DFT results

Q: What does GGA-PBEsol give for monoclinic Ag4AlIn3Se8 (space group C2)?
A: The enthalpy of mixing ΔH_mix from the I-42d end members AgInSe2 and AgAlSe2 is 4.124 meV/atom.

Q: What does BEEF-vdW give for neutral antisite Ta on the Nb sublattice (site 2 of 2) in trigonal VTaNbC3 (space group P3m1) (48-site supercell, all Δμ = 0 relative to the elemental phases) (remark: doubtful: it includes the strain energy of another functional's geometry)?
A: The ΔEf is -0.10 eV.

Q: What does r2SCAN meta-GGA give for H substituting for O in IrO2 (space group Pa-3) (6.25% H)?
A: The density of states within about 0.4 eV of the Fermi energy is 0.562 states/eV per atom.

Q: What does r2SCAN+D3(BJ)-ATM give for monoclinic RbLiCdS2(0 1 0) surface (space group C2/m) (6.3 Å thick film)?
A: The E_vac − E_VBM is 4.50 eV.

Q: What does HSE06 hybrid DFT give for HfTaFe4 (space group F-43m)?
A: The density of states within about 0.4 eV of the Fermi energy is 0.436 states/eV per atom, the DOS spin polarization near EF is 35.57 % and the largest on-site spin moment is 2.915 Bohr magnetons.

Task: estimate the PET-OMat-S (machine-learned potential) result for tetragonal Ru2NiAl3(1 1 0) surface (space group P4/mmm) (6.3 Å thick film).
Answer: specific surface energy 1.96 J/m^2

Task: estimate the DFT-LDA result for a neutral vanadium-site vacancy in cubic VCr4Al (space group F-43m) (calculated in a cell of 24 atoms).
Answer: density of states within about 0.4 eV of the Fermi energy 0.838 states/eV per atom

Task: estimate the GGA-PBEsol result for a (100) film of MgZrSb (thickness: approx. 11 Å, indexing: ordered cell).
Answer: lattice parameter along the a axis 4.306 Å, cell length b 7.344 Å, avg. NN distance rNN 2.912 Å and vertical height h between the lowest and highest atoms 8.940 Å

Task: estimate the r2SCAN meta-GGA result for a Zn-for-Cu substitution in stannite Cu2CoGeS4 (substitution level 1/8) (remark: not the ground state).
Answer: net spin magnetization integrated over the cell 11 Bohr magnetons and largest on-site spin moment 2.211 Bohr magnetons

Task: estimate the r2SCAN meta-GGA result for monoclinic Co2P2O7(0 1 0) surface (space group P21/c) (4.8 Å thick film) (remark: not the ground state).
Answer: magnetization M 0.55 μB/atom

Task: estimate the SevenNet-l3i5 (machine-learned potential) result for an As-for-Se substitution in cubic MnNi3Se4 (space group P-43m) (substitution level 1/16).
Answer: energy of substitution 0.26 eV

Task: estimate the r2SCAN meta-GGA result for orthorhombic La2InGe(1 1 0) surface (space group Amm2) (9.4 Å thick film).
Answer: density of states within about 0.2 eV of the Fermi energy 0.798 states/eV per atom

Task: estimate the HISS result for Hf2AlGe4 (space group P-4m2).
Answer: C33 143.1 GPa, C44 80.56 GPa and VRH Poisson's ratio 0.262

Q: What does DD-RSH-CAM give for Lu2Si2O7 (space group P41212)?
A: The calculated max. energy gap near EF is 8.994 eV and the calculated highest occupied to lowest unoccupied eigenvalue gap is 8.994 eV.
In the lab, Lu2Si2O7 (C2/m) shows an optical gap of 7.15 eV (10 K, exciton peak in synchrotron VUV luminescence excitation).

Task: estimate the GGA-PBEsol result for monoclinic Mg3Zn2CdS3Se3 (space group Cm).
Answer: me* 0.17 m_e

Task: estimate the GGA-PBEsol result for tetragonal Cr8N (space group P42/mnm).
Answer: lowest zone-centre optic mode frequency (negative when imaginary) 125.5 cm-1

Task: estimate the optB86b-vdW result for tetragonal Pt2Ni(1 0 0) surface (space group I4/mmm) (8.1 Å thick film) (remark: doubtful: it includes the strain energy of another functional's geometry).
Answer: specific surface energy 2.44 J/m^2

Task: estimate the HSE06 hybrid DFT result for monoclinic Ba6IrO2(0 1 0) surface (space group C2/m) (6.5 Å thick film) (remark: doubtful: it includes the strain energy of another functional's geometry).
Answer: specific surface energy 0.35 J/m^2

Q: What does MACE-MPA-0 (machine-learned potential) give for monoclinic SrPb3Cu2O6 (space group C2)?
A: The ΔEf is -1.27 eV/atom.

Task: estimate the HSE06 hybrid DFT result for monoclinic Cs2SrZn2S4(0 1 0) surface (space group C2/m) (6.1 Å thick film).
Answer: avg. NN distance rNN 2.570 Å, vertical distance between the film's topmost and bottommost nuclei 4.334 Å and minimum nearest-neighbour distance 2.133 Å

Task: estimate the r2SCAN+rVV10 result for a Pt-for-Al substitution in cubic NbRu2Al (space group Fm-3m) (substitution level 1/8).
Answer: energy of substitution 2.74 eV

Task: estimate the GGA-PBEsol result for tetragonal Ti2Ge(1 0 1) surface (space group I4/mcm) (15.6 Å thick film).
Answer: WF 3.72 eV

Task: estimate the HSE06+SOC result for a neutral H interstitial in tetragonal Cs2PbCl2At2 (space group I4/mmm) (calculated in a cell of 35 atoms) (remark: doubtful: differences from other cells or methods may come from unequal k-meshes, smearings or other settings).
Answer: largest on-site spin moment 0.337 Bohr magnetons

Task: estimate the GGA-PBEsol result for SrCa3Si2 (space group Pmc21).
Answer: me* 0.19 m_e

Task: estimate the HSE06 hybrid DFT result for a neutral H interstitial in trigonal ScHf3N2 (space group P-3m1) (36-site supercell, all Δμ = 0 relative to the elemental phases) (remark: doubtful: it includes the strain energy of another functional's geometry).
Answer: ΔEf -1.16 eV

Q: What does HSE06 hybrid DFT give for tetragonal V3W5(1 1 0) surface (space group P4/mmm) (6.5 Å thick film)?
A: The calculated band gap Eg is 0.00 eV.

Q: What does HSE06 hybrid DFT give for hexagonal Y3RhIn2Al3(10-10) surface (space group P-62m) (18.5 Å thick film) (remark: doubtful: it includes the strain energy of another functional's geometry)?
A: The specific surface energy is 1.25 J/m^2.

Task: estimate the r2SCAN meta-GGA result for rhombohedral Zr2Mo2C3 (space group R3m).
Answer: lattice parameter along the a axis 3.190 Å, lattice constant c 30.64 Å, crystal density 7.572 g/cc, avg. NN distance rNN 2.192 Å and minimum nearest-neighbour distance 2.087 Å

Q: What does GGA-PBEsol give for Zr substituting for Hf (next to 6 Fe, 6 Hf and 2 Rh) in Hf6Fe5Rh (space group C2/m) (1 in 12)?
A: The density of states within about 0.4 eV of the Fermi energy is 0.660 states/eV per atom, the DOS spin polarization near EF is 22.55 %, the net spin magnetization integrated over the cell is 1.886 Bohr magnetons and the largest on-site spin moment is 0.350 Bohr magnetons.

Q: What does r2SCAN meta-GGA give for neutral antisite Sc on the Ba sublattice in rhombohedral BaScB2O6 (space group R-3) (40-site supercell, all Δμ = 0 relative to the elemental phases) (remark: doubtful)?
A: The ΔEf is -0.02 eV.

Task: estimate the r2SCAN+D3(BJ) result for a Zr-for-Ta substitution in rhombohedral NaBi2TaO6 (space group R3) (substitution level 1/4).
Answer: net spin magnetization integrated over the cell 1 Bohr magnetons and largest on-site spin moment 0.169 Bohr magnetons

Q: What does GGA-PBEsol give for monoclinic Ga8Al3(1 0 0) surface (space group C2/m) (4.3 Å thick film)?
A: The specific surface energy is 0.79 J/m^2.